LiNbRuPb in F4̄3m | PBEsol | volume: 16 A^3/atom
BaYMn4P4 in P4/mmm, at 3 GPa | SevenNet-l3i5 (machine-learned potential) | volume: 16 A^3/atom
TlNiGaF6 in P312 | r2SCAN | volume: 16 A^3/atom
Hg₄SSe₂Te in C2 | r2SCAN | volume: 30 A^3/atom
Cs₂PoI₆ in Fm3̄m | r2SCAN | volume: 48 A^3/atom; vs expt.: volume 45.52 Å³/atom (diffraction)
Zr₂WAl₂ in P4/mbm | vdW-DF3-opt1 | volume: 18 A^3/atom
Ar in R3̄m, external pressure of 2 GPa | PET-MAD-S 1.6+D3(BJ) (machine-learned potential) | volume: 29 A^3/atom
Hf3Te2 in I4/mmm, +1.5% uniaxial strain along [100] | vdW-DF2 | volume: 28 A^3/atom
Mg₃Hg₄Se₂Te₅ in R3m, -1.6% uniaxial deformation along [0001] | PBEsol | volume: 32 A^3/atom
La2Cu3ZnSn4 in P-4m2, +0.75% biaxial strain in the (001) plane | PBEsol | volume: 21 A^3/atom
hexagonal Laves phase Mn₂Co₃Ge in P6₃/mmc, under biaxial strain of -1.5% in the (112̄0) plane | PBEsol | volume: 12 A^3/atom
Sc₄InSeS₂ in P2/m | SevenNet-l3i5 (machine-learned potential) | volume: 20 A^3/atom